{"compound": "CaZnCdWO₆", "space_group": "R3", "method": "SCAN", "energy at which optical absorption first reaches 10 per micrometre [eV]": 3.534, "reflectance at 589 nm [%]": 15.57, "refractive index at 589 nm": 2.303, "imaginary refractive index (589 nm)": 0.000, "refractive index at 193 nm": 1.726, "imaginary refractive index (193 nm)": 0.677}
{"compound": "RbKCu₂C₄", "space_group": "P4̄m2", "system": "under an applied pressure of 2 GPa", "method": "HSE06+BSE", "ground-state direct-exciton binding energy [eV]": 0.723, "energy of the first bright exciton [eV]": 2.481}
{"compound": "Zr₄SnC₂Sb", "space_group": "P6̄m2", "system": "under an applied pressure of 3 GPa", "method": "PBEsol", "near-Fermi-level density of states (DOS, window half-width ≈ 0.2 eV) [states/eV per atom]": 0.455}
{"compound": "MnRuRhGe", "space_group": "F4̄3m", "system": "(001) biaxial strain, ε = -2%", "method": "r2SCAN", "volume [Å³/atom]": 13.4}
{"compound": "C₂N₂", "space_group": "Pbca", "system": "under an applied pressure of 2 GPa", "method": "vdW-DF3-opt2", "electron band mass [m₀]": 1.92}
{"compound": "AuPF6", "space_group": "C2/c", "method": "DSH", "calculated VBM–CBM gap [eV]": 7.59}
{"compound": "SrCdSCl₂", "space_group": "P2/m", "method": "rVV10", "volume [Å³/atom]": 26.3}
{"compound": "Zn6S5Te", "space_group": "R3", "method": "r2SCAN", "reciprocal of the direction-averaged inverse hole effective mass [m₀]": 0.483}
{"compound": "corundum-type In₂O₃", "system": "shear strain of +1.5% between the [0001] and [11̄00] directions", "method": "PBEsol", "energy relative to the unstrained structure [meV atom⁻¹]": 0.543, "shear stress [GPa]": 0.909}
{"compound": "Cd₅BeSSe₅", "space_group": "P3m1", "method": "GLLB-SC", "electron band mass [m₀]": 0.13}
{"compound": "MoW6", "space_group": "C2/m", "method": "MACE-MPA-0 (machine-learned potential)", "bulk modulus [GPa]": 359}
{"compound": "Ta2WSiC4", "space_group": "P3m1", "system": "+2.25% biaxial strain in the (0001) plane", "method": "r2SCAN", "near-Fermi-level density of states (DOS, window half-width ≈ 0.2 eV) [states/eV per atom]": 0.491, "energy relative to the unstrained structure [meV atom⁻¹]": 12.83, "average in-plane normal stress (+ tensile, − compressive) [GPa]": 6.560}
{"compound": "CdZrF₆", "space_group": "Cmme", "system": "at the lattice parameters of PbZrF₆", "method": "r2SCAN", "calculated smallest direct gap [eV]": 4.890}
{"compound": "NiRuCu3", "space_group": "Imm2", "system": "+2.25% shear strain between [010] and [100]", "method": "PBEsol", "calculated VBM–CBM gap [eV]": 0.00}
{"compound": "Zr₂Rh₂GaAl", "space_group": "P6̄m2", "method": "optPBE-vdW", "calculated VBM–CBM gap [eV]": 0.00}
{"compound": "NbRhCu₄", "space_group": "F4̄3m", "method": "r2SCAN-L", "near-Fermi-level density of states (DOS, window half-width ≈ 0.2 eV) [states/eV per atom]": 0.314}
{"compound": "HfZrSi₄C₆", "space_group": "Cm", "method": "PBEsol", "energy at which optical absorption first reaches 10 per micrometre [eV]": 2.172, "reflectance at 589 nm [%]": 37.60, "refractive index at 589 nm": 4.128, "imaginary refractive index (589 nm)": 0.409, "refractive index at 193 nm": 2.385, "imaginary refractive index (193 nm)": 1.668}
{"compound": "CuAl2-type FeSn₂", "system": "(001) biaxial strain, ε = -1.6%", "method": "r2SCAN+rVV10", "remark": "doubtful", "volume [Å³/atom]": 18.5, "measured": "unstrained FeSn2 (I4/mcm): volume = 18.97 Å³/atom (diffraction)"}
{"compound": "ScHfCoNi", "space_group": "F4̄3m", "method": "r2SCAN", "unit-cell edge length a [Å]": 6.266, "volumetric mass density [g/cc]": 9.206, "mean NN distance [Å]": 2.713, "shortest Sc–X distance (X in the first shell) [Å]": 2.713, "d_max from Sc to its first coordination shell [Å]": 2.713}
{"compound": "ilmenite-type ZnSiO3", "space_group": "R-3", "system": "+2.4% uniaxial strain along [0001]", "method": "PBEsol", "calculated VBM–CBM gap [eV]": 3.65}
{"compound": "chalcopyrite CdSiP₂", "system": "-1.6% [110] uniaxial strain", "method": "PBEsol", "reciprocal of the direction-averaged inverse hole effective mass [m₀]": 0.269, "energy relative to the unstrained structure [meV atom⁻¹]": 1.794, "uniaxial tensile stress (negative in compression) [GPa]": -1.728, "measured": "unstrained CdSiP2 (chalcopyrite, I-42d): hole mass = 0.7 m_e"}
{"compound": "Mn₂Fe₃Zn₃", "space_group": "Pmmm", "method": "MACE-MPA-0 (machine-learned potential)", "volume [Å³/atom]": 12.8}
{"compound": "CdGa2SnAs4", "space_group": "I-42m", "method": "PET-OMat-S+D3(BJ) (machine-learned potential)", "shear modulus (VRH average) [GPa]": 25.07, "polycrystalline Young's modulus (Hill) [GPa]": 65.96, "elastic constant C11 [GPa]": 79.48, "elastic constant C12 [GPa]": 49.47, "elastic constant C13 [GPa]": 48.79, "elastic constant C33 [GPa]": 82.54}
{"compound": "Co₁₃Fe₃", "space_group": "Amm2", "method": "MEAM (force field)", "volume [Å³/atom]": 11.2}